Compound; Space group; Case; experiment; Functional; Remark; Result
Ti5Nb; P6/mmm; -; -; PBEsol; -; "density of states within about 0.4 eV of the Fermi level 1.284 states/eV per atom; shear modulus (Hill average) 42.36 GPa; Young's modulus (Hill average) 114.6 GPa; elastic constant C11 187.9 GPa; elastic constant C12 124.8 GPa; elastic constant C13 69.47 GPa"
TiS; Cmcm; -; -; r2SCAN; -; "density of states within about 0.4 eV of the Fermi level 0.610 states/eV per atom; highest zone-centre vibration of the computed cell 381.0 cm⁻¹"
TiAg2Au; Fmmm; -; -; PBEsol; doubtful: it relaxed to a cell whose proportions differ from the given one's by over 8%; "density of states within about 0.4 eV of the Fermi level 0.911 states/eV per atom; spin polarisation near the Fermi level 9.39 %; highest zone-centre vibration of the computed cell 221.4 cm⁻¹; largest spin moment on one atom 0.286 μB; energy of mixing from TiAu3 and TiAg3 in the I4/mmm structure -18.42 meV/atom"
SnAlMo6; Pm-3; -; -; LDA; -; "density of states within about 0.4 eV of the Fermi level 0.489 states/eV per atom; energy of mixing from Mo3Sn and Mo3Al in the Pm-3n structure 6.540 meV/atom"
GaInNiZr6; P-6; -; -; LDA; -; density of states within about 0.4 eV of the Fermi level 1.166 states/eV per atom
PtMn3As; P-4m2; -; -; PBEsol+SOC; -; "density of states within about 0.4 eV of the Fermi level 0.792 states/eV per atom; largest spin moment on one atom 3.247 μB; largest orbital moment on one atom, in size 0.024 μB"
pyrochlore V2Lu2O7; Fd-3m; -; ordered moment = 0.97 μB (powder, for V, 5 K, SQUID saturation moment per V); r2SCAN; -; "density of states within about 0.4 eV of the Fermi level 0.222 states/eV per atom; spin polarisation near the Fermi level 99.98 %; largest spin moment on one atom 0.889 μB"
HgAsP; P3m1; -; -; LDA; doubtful: it relaxed to a cell whose proportions differ from the given one's by over 8%; density of states within about 0.4 eV of the Fermi level 0.204 states/eV per atom
AlAg2Pd2; Fmmm; -; -; LDA (VWN); -; density of states within about 0.4 eV of the Fermi level 0.275 states/eV per atom
LaScMo10; I4/mmm; -; -; SOGGA; -; "density of states within about 0.4 eV of the Fermi level 0.721 states/eV per atom; energy of mixing from ScMo5 and LaMo5 in the P4/mmm structure 1.878 meV/atom"
Sc2CoAl8; P4/mmm; -; -; HISS+SOC; -; density of states within about 0.4 eV of the Fermi level 0.257 states/eV per atom
PbCdGeO4; Pmc2_1; -; -; r²SCAN+rVV10; -; density of states within about 0.4 eV of the Fermi level 0.092 states/eV per atom
CMo2; P-3m1; -; -; optB86b-vdW; -; density of states within about 0.4 eV of the Fermi level 0.523 states/eV per atom
CdNS3; R-3; -; -; r²SCAN+D3(BJ); -; "density of states within about 0.4 eV of the Fermi level 0.164 states/eV per atom; highest zone-centre vibration of the computed cell 795.1 cm⁻¹"
GaNb10Ge; C2/m; -; -; HSE06; -; "density of states within about 0.4 eV of the Fermi level 0.664 states/eV per atom; energy of mixing from Nb5Ge and Nb5Ga in the Cmmm structure -0.814 meV/atom"
Ni6Lu2YCa3; Cmmm; in the Ca3YLu2Rh6 lattice; -; vdW-DF-cx; -; density of states within about 0.4 eV of the Fermi level 0.632 states/eV per atom